tetragonal barium iron arsenide (I4/mmm), (101) surface, 7.5 Å film; DFT (PBEsol); surface energy: 1.06 J/m²
C14 Laves phase Mg2Ba, La_Ba defect, 1 in 12; PET-OMat-S (machine-learned potential); substitution energy: 0.19 eV
monoclinic Zn3Ag2Au6 (C2/m), (100) surface, 4.6 Å film; DFT (r2SCAN); density of states within about 0.2 eV of the Fermi level: 0.256 states/eV per atom
scheelite-type CaMoO4 (I41/a), Ir substituting for Ca, 1 in 8; r2SCAN+rVV10; calculated widest gap near the Fermi level: 1.186 eV; calculated gap between filled and empty levels: 1.186 eV [measured: undoped CaMoO4 (I41/a): band gap = 4.76 eV (single crystal, optical absorption edge)]
SrRhGa (P4/nmm), (100) surface, 4.4 Å film; hybrid DFT (HSE06) (remark: doubtful); density of states within about 0.2 eV of the Fermi level: 0.561 states/eV per atom
rhombohedral InSbSeTe2 (R-3m), free-standing 2D crystal, 1 layer; HSE06+D3 (remark: doubtful); ionization potential: 5.72 eV
tetragonal TlFe2Se2 (I4/mmm); hybrid DFT (HSE06); density of states within about 0.2 eV of the Fermi level: 0.328 states/eV per atom; spin polarisation near the Fermi level: -49.71 %; largest spin moment on one atom: 3.253 μB
Pt4Sn (I4/m), (101) surface, 10.2 Å film; DFT (r2SCAN); surface energy: 1.53 J/m²